DFT results

r2SCAN meta-GGA run on Nb2MnPd [P4/mmm] finished: largest spin moment within a sphere = 3.50 μB
r2SCAN meta-GGA run on Ti8Sn2Sb [C2/m] finished: largest spin moment within a sphere = 1.04 μB
r2SCAN meta-GGA run on HfFe2P2 [P21/m] finished: largest spin moment within a sphere = 0.79 μB
r2SCAN+rVV10 run on MnMo2Se4S2 [Cc] finished: largest spin moment within a sphere = 2.92 μB
r2SCAN meta-GGA run on L12 CrPt3 [Pm-3m] finished: largest spin moment within a sphere = 3.14 μB [lab value: ordered moment = 2.88 μB (for Cr, polarized neutron diffraction)]
r2SCAN+U run on CuTaO3F [P-1] finished: largest spin moment within a sphere = 0.74 μB
r2SCAN+U run on CsCr3O8 [Pnma] finished: largest spin moment within a sphere = 2.31 μB, best other order less best altermagnet = -6.9 meV per magnetic atom
r2SCAN meta-GGA run on LaMnSi2 [P21/m] finished: largest spin moment within a sphere = 3.16 μB [lab value: LaMnSi2 (Cmcm): ordered moment = 2.07 μB (for Mn, 2 K, neutron powder diffraction)]
r2SCAN+U+rVV10 run on K3Mn2SnBr9 [P-3m1] finished: largest spin moment within a sphere = 4.49 μB
r2SCAN+U+rVV10 run on nickelous sulfate (NiSO4) [P21/m] finished: largest spin moment within a sphere = 1.72 μB, mean spin splitting in the top 1 eV of filled states = 0.048 eV, mean spin splitting in the bottom 1 eV of empty states = 0.006 eV, best other order less best altermagnet = 0.0 meV per magnetic atom [lab value: NiSO4 (CrVO4 type, Cmcm): ordered moment = 2.1 μB (for Ni, neutron diffraction)]
r2SCAN+U run on Sr4CoSbO8 [Cmmm] finished: largest spin moment within a sphere = 2.99 μB
r2SCAN meta-GGA run on Sr2Mn2O4Te [Pnma] finished: largest spin moment within a sphere = 3.11 μB, best other order less best altermagnet = -44 meV per magnetic atom
r2SCAN+U+rVV10 run on Tl3W2Cl9 [P63/mmc] finished: largest spin moment within a sphere = 1.75 μB, best other order less best altermagnet = -4.6 meV per magnetic atom
r2SCAN+U run on monoclinic potassium trifluorochromate(II) finished: largest spin moment within a sphere = 3.11 μB [lab value: ordered moment = 3.34 μB (for Cr, at 10 K, by neutron diffraction, on a polycrystal)]
r2SCAN+U run on Ni3OF5 [P21] finished: largest spin moment within a sphere = 1.79 μB, mean spin splitting in the top 1 eV of filled states = 0.033 eV, mean spin splitting in the bottom 1 eV of empty states = 0.006 eV, best other order less best altermagnet = 0.3 meV per magnetic atom
r2SCAN+U+rVV10 run on Fe2CrBr8 [Cm] finished: largest spin moment within a sphere = 3.84 μB
r2SCAN meta-GGA run on Sc4ZrGa5 [P4/mmm] finished: largest spin moment within a sphere = 0.27 μB
r2SCAN meta-GGA run on α-KGdW finished: largest spin moment within a sphere = 6.87 μB
r2SCAN meta-GGA run on Sr2PdIrO6 [C2/m] finished: largest spin moment within a sphere = 1.03 μB
r2SCAN+rVV10 run on K4MnAs2S8 [P2/c] finished: largest spin moment within a sphere = 4.36 μB, best other order less best altermagnet = -4.9 meV per magnetic atom
r2SCAN meta-GGA run on V4P3 [C2/m] finished: largest spin moment within a sphere = 1.25 μB
r2SCAN+rVV10 run on KOsONCl5 [P21/m] finished: largest spin moment within a sphere = 0.38 μB
r2SCAN meta-GGA run on Zr4Mn3Ir [P2/m] finished: largest spin moment within a sphere = 3.61 μB
r2SCAN meta-GGA run on BaMn2Sn2 [I4/mmm] finished: largest spin moment within a sphere = 4.15 μB
r2SCAN+rVV10 run on CrNb2Se2S4 [Pm] finished: largest spin moment within a sphere = 2.32 μB
r2SCAN meta-GGA run on Sr2AlRuO6 [R-3m] finished: largest spin moment within a sphere = 1.44 μB
r2SCAN meta-GGA run on Cu3Nb2O8 [P-1] finished: largest spin moment within a sphere = 0.66 μB [lab value: ordered moment = 0.89 μB (for Cu, the larger of two copper sites' moments, at 1.6 K, by neutron diffraction, on a powder)]
r2SCAN+rVV10 run on Ba2InZrSe5 [Cmc21] finished: largest spin moment within a sphere = 0.36 μB, best other order less best altermagnet = -18 meV per magnetic atom
r2SCAN meta-GGA run on PtScF6 [P-1] finished: largest spin moment within a sphere = 0.55 μB
r2SCAN+U run on CoIn2SnO6 [R3] finished: largest spin moment within a sphere = 2.61 μB
r2SCAN+U+rVV10 run on Cd2MnBr6 [P-31m] finished: largest spin moment within a sphere = 4.57 μB
r2SCAN meta-GGA run on Cm2PoO2 [I4/mmm] finished: largest spin moment within a sphere = 6.36 μB